Calculated properties

Formula & Symmetry & Case & Method & Remark & Result & expt. \\
\hline
MgSc4C2S (11-20) surface & P-6m2 & film thickness 6.7 Å & HSE06 & - & calculated band gap 0.00 eV & - \\
TaIr5 & Cmmm & neutral Ir vacancy defect (site 2 of 3), in the tantalum-rich limit, using a cell of 36 atoms & r²SCAN & doubtful & formation energy 1.73 eV & - \\
CrRu3 & P-6m2 & - & PBEsol & - & density of states within about 0.4 eV of the Fermi level 1.031 states/eV per atom & - \\
VCo4Ga3 & I4/mmm & - & r²SCAN & - & volume 11.7 Å³/atom & - \\
Zr2Ir3PtSi4 & P-4m2 & neutral Zr self-interstitial, 30 atoms per supercell, pure elements as reference & HSE06 & doubtful: it includes the strain energy of another functional's geometry & formation energy 4.35 eV & - \\
CaNiRuGe2 & I-4m2 & - & r²SCAN+rVV10 & - & formation energy -0.57 eV/atom & - \\
Sr2IrO3 & Immm & - & PBEsol & without LO-TO splitting & highest zone-center phonon frequency 812 cm-1 & - \\
SrZnO2 & P3121 & - & HISS & - & calculated band gap 4.67 eV & SrZnO2 (Pnma): band gap 3.95 eV (nanostructure, optical absorption edge) \\